Compound	Symmetry	Case	experiment	Method	Remark	Result
Cs₂Na₂HgAs₂	R3̄m, No. 166	-	-	PBEsol+SOC	-	volume per atom 36.9 Å³/atom
In₂Al₃PAs₄	I4̄m2, No. 119	6 GPa	-	hybrid DFT (HSE06)	-	calculated minimum direct energy gap 1.927 eV
La₅YAu₄In₂	I4mm, No. 107	-	-	DFT-PBEsol	-	second-order elastic constant C44 21.42 GPa; Poisson's ratio (Voigt–Reuss–Hill average) 0.375; polycrystalline longitudinal elastic wave velocity vl 3.138 km s⁻¹; isotropic aggregate VS 1.405 km s⁻¹; Debye temperature derived from elastic moduli 158.7 K
BaCaMg	P4/nmm, No. 129	-	-	hybrid DFT (HSE06)	without LO-TO splitting	ω_max(Γ) 182 cm^-1
AlBAsSb	R3m, No. 160	-	-	DFT-PBEsol	-	wavenumber of the lowest-lying optical phonon at the Brillouin zone centre (negative if imaginary) 56.05 cm^-1
HfBe₂	P6/mmm, No. 191	-	-	vdW-DF3-opt2	without LO-TO splitting	ω_max(Γ) 621 cm^-1
MnGa₁₂	Im3̄, No. 204	-	-	SevenNet-l3i5 (machine-learned potential)	without LO-TO splitting	ω_max(Γ) 131 cm^-1
Fe3CoPt2	P4/mmm	-	-	MACE-MPA-0 (machine-learned potential)	-	E_form -0.14 eV/atom
VAl	R-3m	-	-	rSCAN	doubtful: it includes the strain energy of another functional's geometry	E − E(Cmmm) 195.0 meV/atom
ScMnAu₄	P4/mmm, No. 123	-	-	DFT (r2SCAN)	-	volume per atom 17.6 Å³/atom
AgCuCo₂O₄	P6̄m2, No. 187	-	-	DFT-PBEsol	-	second-order elastic constant C13 133.6 GPa; second-order elastic constant C33 429.1 GPa; second-order elastic constant C44 28.73 GPa; Poisson's ratio (Voigt–Reuss–Hill average) 0.354; polycrystalline longitudinal elastic wave velocity vl 6.209 km s⁻¹; isotropic aggregate VS 2.950 km s⁻¹
Hf3TaCN3	Immm	-	-	hybrid DFT (HSE06)	-	calculated electronic band gap 0.00 eV
Lu₂B	Fm3̄m, No. 225	-	-	PBEsol+U	without LO-TO splitting	ω_max(Γ) 368 cm^-1
Hg₃SbAs₂P₃	P31m, No. 157	-	-	rVV10	doubtful: the gap is so narrow that the bands may be crossed or inverted	calculated electronic band gap 0.07 eV
In2CoNiSb2	R3m	-1% biaxial strain in the (10-10) plane	-	DFT-PBEsol	-	calculated electronic band gap 0.00 eV
Cd₃Hg₅S₆Se₂	P3m1, No. 156	-	-	Stillinger-Weber (force field)	-	second-order elastic constant C44 24.68 GPa; Poisson's ratio (Voigt–Reuss–Hill average) 0.306; polycrystalline longitudinal elastic wave velocity vl 3.816 km s⁻¹; isotropic aggregate VS 2.018 km s⁻¹; Debye temperature derived from elastic moduli 227.5 K
AgAl₃As₂Te₂	P4̄m2, No. 115	-1.6% (100) biaxial strain	-	DFT (r2SCAN)	-	wavenumber of the lowest-lying optical phonon at the Brillouin zone centre (negative if imaginary) 30.48 cm^-1
Al₅C₃N	P6₃mc, No. 186	-2% (0001) biaxial strain	unstrained Al5C3N (P63mc): volume 11.22 Å³/atom (diffraction)	DFT (LDA)	-	volume per atom 10.7 Å³/atom
HfSn2	I4/mcm	-	-	DFT-PBEsol	-	E_form -0.21 eV/atom
SrAu₃Zn₂	P6/mmm, No. 191	-	-	DFT (r2SCAN)	-	E_form -0.50 eV/atom
GaVO4	C2/m	-	-	WC	doubtful	electron effective mass m* 1.57 m₀
Zn₅Se₂S₂Te	Imm2, No. 44	-	-	DFT (r2SCAN)	-	static dielectric constant κ 9.5
Rb₂SCl₆	Fm3̄m, No. 225	-0.5% [111] uniaxial strain	-	hybrid DFT (HSE06)	-	calculated minimum direct energy gap 3.071 eV
Cd₂PtAg	P4/mmm, No. 123	in the Mg₂PtAg lattice	-	rev-vdW-DF2	-	near-Fermi-level density of states (DOS, window half-width ≈ 0.2 eV) 0.306 states/eV per atom; ⟨vF⟩ 10.12 10⁵ m/s